First-principles data

We ran MACE-MPA-0 (machine-learned potential) on C1 Ga2 Ta4 [Pbam, No. 55] (remark: without LO-TO splitting) and found that its top zone-centre optical mode is 455 cm^-1.
When Ga1 Mg1 Sc1 [P6₃/mmc, No. 194] is calculated with MACE-MPA-0 (machine-learned potential) (remark: without LO-TO splitting), the top zone-centre optical mode is 306 cm^-1.
When Co2 Ti2 Y1 [I4/mmm, No. 139] is calculated with PBEsol (remark: without LO-TO splitting), the top zone-centre optical mode is 291 cm^-1.
When In1 N4 Sc1 Y2 [Pmm2, No. 25] is calculated with PBEsol (remark: without LO-TO splitting), the top zone-centre optical mode is 591 cm^-1.
When GdCuO2 [R-3m] is calculated with r2SCAN (remark: without LO-TO splitting), the top zone-centre optical mode is 672 cm^-1.
We ran PBEsol on C2 Cr1 Sc2 [C2/m, No. 12] (remark: without LO-TO splitting) and found that its top zone-centre optical mode is 744 cm^-1.
When La5 Pt1 Zn4 [P4/mmm, No. 123] is calculated with PET-OMat-S (machine-learned potential) (remark: without LO-TO splitting), the top zone-centre optical mode is 119 cm^-1.
We ran rVV10 on HfTi2Te6 [P-31m] (remark: without LO-TO splitting) and found that its top zone-centre optical mode is 230 cm^-1.
When YNi2Cu4 [I4/mmm] is calculated with MACE-MPA-0 (machine-learned potential) (remark: without LO-TO splitting), the top zone-centre optical mode is 240 cm^-1.
When K2CaBr4 [C2/m] is calculated with LDA (remark: without LO-TO splitting), the top zone-centre optical mode is 221 cm^-1.
We ran PET-MAD-S 1.6 (machine-learned potential) on Cu1 Pt1 Zr4 [I422, No. 97] (remark: without LO-TO splitting) and found that its top zone-centre optical mode is 207 cm^-1.
We ran PET-OMat-S (machine-learned potential) on As2 Ba1 Sc2 [I4/mmm, No. 139] (remark: without LO-TO splitting) and found that its top zone-centre optical mode is 276 cm^-1.
We ran PET-OMAD-S (machine-learned potential) on Ag3 Ba2 In6 [P6̄2m, No. 189] (remark: without LO-TO splitting) and found that its top zone-centre optical mode is 156 cm^-1.
When Ba1 Cu1 Sn1 [C2/m, No. 12] is calculated with LDA (remark: without LO-TO splitting), the top zone-centre optical mode is 232 cm^-1.
We ran MACE-MPA-0 (machine-learned potential) on Ca1 Cu4 Ni2 [I4/mmm, No. 139] (remark: without LO-TO splitting) and found that its top zone-centre optical mode is 243 cm^-1.
When Bi1 Nb1 O4 [Cmc2₁, No. 36] is calculated with SevenNet-0 (machine-learned potential) (remark: without LO-TO splitting), the top zone-centre optical mode is 823 cm^-1. Experiment gives Bi1 Nb1 O4 (Pnna) a highest zone-centre phonon of 894 cm⁻¹ (powder, Raman scattering at room temperature).